## trigonal ordered CdS<sub>0.75</sub>Se<sub>0.25</sub> (P3m1)
Stillinger-Weber (force field) results
volume: 25.5 Å³/atom

## tetragonal BaMn<sub>2</sub>Bi<sub>2</sub> (I4/mmm), +3.6% equibiaxial strain in (100)
SevenNet-l3i5 (machine-learned potential) results
volume: 30.3 Å³/atom

## α-LiAlO<sub>2</sub> (R-3m), -2.4% equibiaxial strain in (0001)
GGA-PBEsol results
volume: 7.7 Å³/atom
experimental value: unstrained LiAlO2 (P41212): volume 10.52 Å³/atom (diffraction)

## KScSn2O6 (Amm2)
GGA-PBE results
volume: 13.8 Å³/atom

## orthorhombic Mn<sub>2</sub>Fe<sub>2</sub>PdNi<sub>3</sub> (Pmmm)
MACE-MPA-0 (machine-learned potential) results
volume: 12.4 Å³/atom

## trigonal Cr<sub>2</sub>NCl (P3m1)
RPBE results
remark: doubtful
volume: 13.5 Å³/atom

## cubic NbN (Fm-3m)
GGA-PBE results
volume: 10.8 Å³/atom
experimental value: volume 10.47 Å³/atom (diffraction)

## tetragonal IrPd<sub>2</sub>NiGe<sub>2</sub> (P-4m2), uniaxially strained by -1.2% along [100]
GGA-PBEsol results
volume: 14.3 Å³/atom

## Er₄SmNi₂Bi (I4/mcm, #140)
GGA-PBE results
volume: 24.7 Å³/atom

## orthorhombic PbSrHf<sub>2</sub>O<sub>6</sub> (Pmm2)
GGA-PBE results
volume: 14.5 Å³/atom

## Ta2O5 (Cmmm)
vdW-DF2 results
volume: 14.6 Å³/atom
experimental value: Ta2O5 (Pmmm): volume 12.73 Å³/atom (diffraction)

## ZrTi2PdSi4 (Pm)
GGA-PBEsol results
volume: 15.4 Å³/atom